{"formula": "BaPd2Si2", "sg": "P4/nmm", "xc": "MACE-MPA-0 (machine-learned potential)", "bulk modulus [GPa]": 37}
{"formula": "RuRh3Co2", "sg": "P3m1", "xc": "PET-OMat-S (machine-learned potential)", "lowest optical phonon at the zone centre (negative if imaginary) [cm⁻¹]": 70.53}
{"formula": "chromium ditelluride", "sg": "Pnnm", "case": "under biaxial strain of +1% in the (001) plane, other dimensions fixed", "xc": "PBEsol+DMFT", "remark": "not the ground state", "largest lasting moment of a d shell in the paramagnet [μB]": 2.724, "largest instantaneous moment of a d shell [μB]": 3.111}
{"formula": "CuAl6", "sg": "C2/m", "xc": "WC", "density of states within about 0.2 eV of the Fermi level [states/eV per atom]": 0.350}
{"formula": "YLuIn2O6", "sg": "P-3m1", "xc": "DFT (r2SCAN)", "remark": "doubtful", "hole mass (harmonic mean over directions) [m_e]": 2.147}
{"formula": "NbSe2Cl2", "case": "freestanding sheet, uniaxially strained in-plane by +1%, normal to a shortest lattice vector", "xc": "HLE17", "mean electron mass [m_e]": 1.42}
{"formula": "YGaCO", "sg": "R-3m", "xc": "DFT-PBEsol", "lowest optical phonon at the zone centre (negative if imaginary) [cm⁻¹]": 88.36, "mean electronic relative permittivity": 8.473, "long-wavelength refractive index (mean over directions)": 2.911}
{"formula": "ordered Mg0.2Hg0.4Zn0.4S", "sg": "C2221", "xc": "DFT (r2SCAN)", "hole mass (harmonic mean over directions) [m_e]": 0.417}
{"formula": "barium cobalt niobate", "sg": "P-3m1", "xc": "DFT (r2SCAN)", "remark": "doubtful", "density of states within about 0.4 eV of the Fermi level [states/eV per atom]": 0.236}
{"formula": "Ga2RuIr", "sg": "Fm-3m", "xc": "TASK", "remark": "doubtful", "mean Fermi velocity [10⁵ m/s]": 9.862}
{"formula": "ordered FeCoSi0.25Ge0.75", "sg": "Cm", "xc": "PET-OMat-S (machine-learned potential)", "energy of formation [eV/atom]": -0.19}
{"formula": "ditungsten boride", "sg": "I4/mcm", "case": "uniaxial [001] strain of -2.25%", "xc": "TPSS", "density of states within about 0.2 eV of the Fermi level [states/eV per atom]": 0.593}
{"formula": "Hg3STe2", "sg": "P3m1", "xc": "DFT (r2SCAN)", "bulk modulus [GPa]": 43}
{"formula": "Li8Hg", "sg": "I4/mmm", "xc": "hybrid DFT (HSE06)", "remark": "doubtful: it includes the strain energy of another functional's geometry", "energy of formation [eV/atom]": -0.13}
{"formula": "TiMo5", "sg": "Cmmm", "case": "in the unit cell of HfMo5", "xc": "HSEsol+SOC", "computed band gap [eV]": 0.00}
{"formula": "C4H5BrIN3", "sg": "P-1", "xc": "rVV10", "computed band gap [eV]": 1.92}
{"formula": "C32H34N2O2S2", "sg": "P-1", "case": "3 GPa", "xc": "DFT (LDA)", "remark": "doubtful", "mean electron mass [m_e]": 1.34}
{"formula": "Cu2CoCrO4", "sg": "P-3m1", "case": "ferromagnetic alignment", "xc": "DFT (r2SCAN)", "net moment [μB/atom]": 0.38}
{"formula": "CaLi4Sb2", "sg": "R-3m", "xc": "DD-RSH-CAM", "computed smallest direct gap [eV]": 2.178}
{"formula": "Ga2HfO5", "sg": "Cmcm", "xc": "SevenNet-l3i5 (machine-learned potential)", "remark": "without LO-TO splitting", "top optical phonon [cm-1]": 767}
{"formula": "scandium oxyiodide", "sg": "Pmmn", "xc": "r2SCAN+rVV10", "energy of formation [eV/atom]": -2.96}
{"formula": "ordered LuSc3Sb0.5As3.5", "sg": "Imm2", "case": "uniaxial [010] strain of -2%", "xc": "DFT (r2SCAN)", "longest distance from Sb to its first shell of neighbours [Å]": 2.916, "mean transverse strain [%]": 0.311}
{"formula": "PdGa", "sg": "Pm-3m", "lab value": "PdGa (P213): volume 14.68 Å³/atom (295 K, diffraction)", "xc": "hybrid DFT (HSE06)", "volume [Å³/atom]": 14.7}
{"formula": "HoFe3B2", "sg": "P6/mmm", "xc": "MACE-MPA-0 (machine-learned potential)", "remark": "without LO-TO splitting", "top optical phonon [cm-1]": 634}